First-principles data

When Sb2Te3 (R-3m) is measured, the volume is 31.24 Å³/atom (diffraction). When Sb2Te3 in R-3m is calculated with PBE+D3(BJ), the volume is 31.5 Å³ per atom.